Computed values

With DFT-PBEsol, we obtain for ordered Cd0.5Zn0.5Se0.5Te0.5 (P3m1, #156) a lowest zone-center optical phonon frequency (negative if imaginary) of 34.65 cm-1.
Calculations on AlGa2NAs2 (P3m1, #156) with DFT-PBE yield a lowest zone-center optical phonon frequency (negative if imaginary) of 54.72 cm-1.
Calculations on a two-dimensional (2D) nanosheet of lanthanum tritelluride (LaTe3) with DFT-PBEsol yield a WF of 5.5 eV.
With SevenNet-l3i5 (machine-learned potential), we obtain for AlMg4Sr (P-6m2, #187) an E_form of 0.0 eV per atom.
Calculations on Ti2NbO6 (C222, #21) with DFT-PBEsol yield an atomic volume of 21 Å3/atom.
Calculations on ordered Mg0.5Zn0.5O (P3m1, #156) (-1.5% uniaxial strain along [1-100], other dimensions held) with DFT-PBE yield a static εr of 8.
Calculations on TaVO4 (P-4m2, #115) with DFT-PBE (remark: doubtful) yield a highest spin magnetic moment among all atomic sites of 1.519 μ_B.
Calculations on Mo2VSi6 (Fmmm, #69) (+1.5% biaxial strain in the (100) plane) with DFT-PBE yield an atomic volume of 14 Å3/atom.
With DFT-PBEsol, we obtain for ScAgCs2F6 (Fm-3m, #225) (on the lattice of Cs2AgGaF6) a bulk modulus K of 67 GPa.
Calculations on Hf5P5O2 (C2/m, #12) with WC yield a DOS near EF (about ±0.4 eV) of 0.208 states/eV per atom.
With DFT (LDA), we obtain for In2Ag2Sb (Cm, #8) a DOS near EF (about ±0.2 eV) of 0.372 states/eV per atom.
Calculations on Li5NCl2 (R-3m, #166) (-0.75% uniaxial strain along [1-100]) with DFT-r2SCAN yield an atomic volume of 13 Å3/atom.
With DFT-PBEsol, we obtain for cuprite (cuprous oxide) (+3% uniaxial strain along [111], other dimensions held) (remark: without LO-TO splitting) a highest-frequency Γ mode without LO–TO splitting of 632 cm-1. When unstrained Cu2O (cuprite, Pn-3m) is measured, the highest zone-centre phonon is 605 cm⁻¹ (single crystal, infrared reflectance with Kramers-Kronig transformation).
Calculations on BiSb3SeTe5 (Cm, #8) (-1.2% biaxial strain in the (100) plane) with PBE+D3(BJ) yield an atomic volume of 31 Å3/atom.
With PW91, we obtain for a two-dimensional (2D) nanosheet of BiSnSbTe4 (-1.5% biaxial strain in its plane) an ionization potential of 5.0 eV.
With DFT-PBEsol, we obtain for TiSiC2 (P63mc) (+3% biaxial strain in the (0001) plane) an atomic volume of 12 Å3/atom.
Calculations on ZrTi2GeO8 (P2) (+3% uniaxial strain along [010]) with DFT-PBE yield a calculated band gap of 2.6 eV.
Calculations on PdSeS (P2_1/c, #14) (+1% uniaxial strain along [001], other dimensions held) with r2SCAN+rVV10 (remark: without LO-TO splitting) yield a highest-frequency Γ mode without LO–TO splitting of 444 cm-1.
With DFT-PBEsol, we obtain for Al2RuMo5 (P-4m2, #115) an E_form of -0.2 eV per atom.
With MACE-MPA-0 (machine-learned potential), we obtain for HfGe2SiO8 (C222, #21) a shear modulus (VRH average) of 78.83 GPa, an aggregate Young's modulus Y (VRH) of 204.8 GPa, an isotropic Poisson ratio (VRH) of 0.299, a polycrystalline longitudinal sound velocity of 6.767 km s⁻¹, an aggregate shear-wave velocity VS of 3.624 km s⁻¹ and a ΘD (elastic) of 540.8 K.
With DFT-r2SCAN, we obtain for Heusler Rh2CuSn (Fm-3m) (remark: without LO-TO splitting) a highest-frequency Γ mode without LO–TO splitting of 210 cm-1.
With DFT-PBE, we obtain for nitratine (NaNO3) (R-3c) (-1% uniaxial strain along [11-20]) a me* of 2.44 m0.
Calculations on AuCs2SbI6 (P4/mmm, #123) with DFT (LDA) (remark: doubtful) yield a DOS near EF (about ±0.2 eV) of 0.134 states/eV per atom.
Calculations on AuInSb2 (P-4m2, #115) with DFT-PBE yield a DOS near EF (about ±0.2 eV) of 0.492 states/eV per atom and a mean carrier speed at the Fermi energy of 6.863 10⁵ m/s.